Li2Sr2Al(PO4)3 (P21/c): calculated and measured properties

Volume. Calculations give 11.73 Å³/atom with r2SCAN meta-GGA. In the lab it is 11.78 Å³/atom (293 K, diffraction).